When MoTe2 (1T' (monoclinic), P21/m) is measured, the work function is 4.5 eV (film, UPS).
Task: estimate the PBE+D3(BJ) result for a nanosheet of monoclinic MoTe₂ (number of layers: 2).
Answer: work function 4.42 eV